With GGA-PBEsol, we obtain for a neutral N vacancy (next to 3 Hf and 3 Ti) in HfTi2N3 (space group P-3m1) (24-atom cell, from the pure elements) (remark: doubtful) an E_f of 3.16 eV.
Calculations on the (10-10) surface of beta-Nb₂N (18.2 Å film) with r²SCAN yield a work function Φ of 3.87 eV.
As measured, Bi2Te2S (R-3m) has a volume of 32.29 Å³/atom (diffraction). Calculations on tetradymite (Bi₂Te₂S) with r2SCAN+D3(BJ) yield a volume of 31.8 Å³ per atom.
Calculations on Ni₆Co₃RuFe₂ (space group No. 8) with AM05 yield an average DOS within approximately ±0.4 eV of the Fermi level of 1.429 states/eV per atom, an electron spin polarization in an energy window around EF of -29.65 % and a largest local magnetic moment (spin contribution) of 1.964 μB.
With GGA-PBE, we obtain for the (11-20) surface of Al₄CuRu (space group No. 166) (8.2 Å film) a mean nearest-neighbor separation of 2.480 angstrom, a film thickness measured between the outermost atomic centers of 6.302 angstrom and a shortest nearest-neighbor distance of 2.434 angstrom.
With GGA-PBEsol, we obtain for neutral interstitial lithium in Fe₂O₃ (space group No. 167) (40-atom cell) a greatest distance moved by any host atom of 0.161 angstrom.
With GGA-PBEsol, we obtain for the (11-20) surface of AgCoO2 (space group R-3m) (8.5 Å film) a mean nearest-neighbor separation of 1.909 angstrom, a film thickness measured between the outermost atomic centers of 7.020 angstrom and a shortest nearest-neighbor distance of 1.818 angstrom.
Calculations on Li3Ga2AlS3O3 (space group P1) with GGA-PBEsol yield an effective mass of electrons of 0.83 m_0.